Simulation summary

formula, space group, case, experimental value, functional, remark, result
HfZrMoCu, F-43m, -, -, PET-OMat-S (machine-learned potential), -, average volume per atom 17.8 Å3/atom
CsNaGe2F6, "Pm, #6", -, -, PET-MAD-S 1.6 (machine-learned potential), -, average volume per atom 23.5 Å3/atom
H2HgNCl, Pmma, +0.5% uniaxial strain along [010], -, r²SCAN+D3(BJ), -, average volume per atom 15.0 Å3/atom
K2CdF6, "Fm-3m, #225", -, -, HSE, -, E_f -1.77 eV atom⁻¹
In4AuSb2As3, "Imm2, #44", -, -, GGA-PBEsol, -, density of states within about 0.4 eV of the Fermi energy 0.405 states/eV per atom; Hill shear modulus 7.36 GPa; Hill Young's modulus E_H 21.11 GPa; maximum zone-centre phonon frequency ω_max of the modelled cell 221.6 1/cm; alloy formation enthalpy from the Imm2 parent compounds In4AuSb5 and In4AuAs5 1.944 meV per atom; Hill-averaged Poisson ratio 0.433
Zn2PN3, "Cmc21, #36", ε_biax = -1% in the (010) plane, -, HSE, -, computed minimum direct band gap 5.033 eV
SnGe3O6, "R3, #146", 0.5 GPa, -, rVV10, -, lowest ω_opt(Γ) (< 0 if imaginary) 123.2 1/cm
Al7P2As3Sb2, R3m, -1.5% biaxial strain in the (10-10) plane, -, r²SCAN, without LO-TO splitting, maximum zone-center phonon frequency (no LO-TO splitting) 462 1/cm
CoAl2, P4/mmm, -, -, SevenNet-l3i5 (machine-learned potential), -, E_f -0.50 eV atom⁻¹
Zr2RuIn, P4/mmm, at 8 GPa, -, WC, -, density of states within about 0.2 eV of the Fermi energy 0.777 states/eV per atom; average band velocity magnitude at E_F 2.733 10⁵ m/s
Ta2NbRu2Cu, P4mm, -, -, GGA-PBEsol, -, bulk modulus K 232 GPa
NaCdP, "P4/nmm, #129", -, -, DFT-LDA, doubtful: the gap is so narrow that the bands may be inverted, hole conductivity effective mass (directional harmonic mean) 0.087 m0
VNi, "Pm-3m, #221", -, -, PET-OMat-S (machine-learned potential), -, E_f 0.01 eV atom⁻¹
Cd3HgSb4As3P, "R3m, #160", -, -, MACE-MPA-0 (machine-learned potential), -, C44 1.53 GPa; maximum zone-centre phonon frequency ω_max of the modelled cell 216.8 1/cm; alloy formation enthalpy from the R3m parent compounds Cd3HgSb4As4 and Cd3HgSb4P4 2.288 meV per atom; Hill-averaged Poisson ratio 0.395; v_L (polycrystal) 2.018 km/s; transverse acoustic velocity v_T in polycrystalline form 0.842 km/s
Au3AsTe4, "I-42m, #121", ε_biax = +2.25% in the (001) plane, -, GGA-PBEsol, -, average volume per atom 30.2 Å3/atom
Hf2SnS3Se3, "P3m1, #156", "under biaxial strain of +3% in the (0001) plane, other dimensions fixed", -, HSE06+D3(BJ), -, computed electronic band gap 1.19 eV
Ag4Pt2GaGe, P-6m2, on the lattice of Mg4Pt2GaGe, -, WC, -, density of states within about 0.2 eV of the Fermi energy 0.417 states/eV per atom
Pt4I3Br5, "P1, #1", -, -, GGA-PBEsol, doubtful, mean electronic dielectric constant ε_∞ 9.369; directionally averaged long-wavelength refractive index 3.061
NbMo5, "Cmmm, #65", -, -, LDA (VWN), -, density of states within about 0.2 eV of the Fermi energy 0.553 states/eV per atom
InGaAl2N4, Amm2, -, -, r²SCANh, -, computed minimum direct band gap 2.823 eV
SnGe, "Pmma, #51", 2 GPa, -, WC, -, density of states within about 0.2 eV of the Fermi energy 0.089 states/eV per atom
La2GdAl3Te6, "P1, #1", -, -, GGA-PBEsol, -, magnetic moment 0.58 μB per atom
ZnHgS2, "Pmn21, #31", ε_biax = +0.75% in the (001) plane, -, GGA-PBEsol, without LO-TO splitting, maximum zone-center phonon frequency (no LO-TO splitting) 319 1/cm
Nd2AuZnSi2, "P-6m2, #187", 6 GPa, -, GGA-PBEsol, -, volume strain ε_V -7.242 %
Mo2Co3Ni, "P-6m2, #187", -, -, HSE12, -, density of states within about 0.2 eV of the Fermi energy 0.541 states/eV per atom; spin polarisation in the vicinity of the Fermi level -32.09 %; max. atomic spin moment m_s 2.322 Bohr magnetons
Ta3W2Ni, "P4/mmm, #123", -, -, HSE, -, lowest ω_opt(Γ) (< 0 if imaginary) 65.21 1/cm
AgCuZn4, "P4/mmm, #123", -, -, r²SCAN, without LO-TO splitting, maximum zone-center phonon frequency (no LO-TO splitting) 216 1/cm
AlGaTe5, "I-4, #82", -, -, r²SCAN, -, lowest ω_opt(Γ) (< 0 if imaginary) 69.53 1/cm; mean electronic dielectric constant ε_∞ 11.12; directionally averaged long-wavelength refractive index 3.335
wurtzite CdTe, "P63mc, #186", 2 GPa, CdTe (F-43m) at ambient pressure: highest zone-centre phonon = 141 cm⁻¹ (Raman scattering), HSE, without LO-TO splitting, maximum zone-center phonon frequency (no LO-TO splitting) 154 1/cm
Ni2AuCd, P4/mmm, +0.5% uniaxial strain along [100], -, BEEF-vdW, -, lowest ω_opt(Γ) (< 0 if imaginary) 72.52 1/cm
LuCu4In, "F-43m, #216", -, -, AM05, -, density of states within about 0.2 eV of the Fermi energy 0.116 states/eV per atom
Na2Pd3O4, "Immm, #71", uniaxially strained by -2% along [001], -, MACE-MPA-0 (machine-learned potential), -, "energy difference ΔE with respect to the unstrained lattice 2.282 meV per atom; uniaxial stress (+ tensile, − compressive) -2.944 GPa"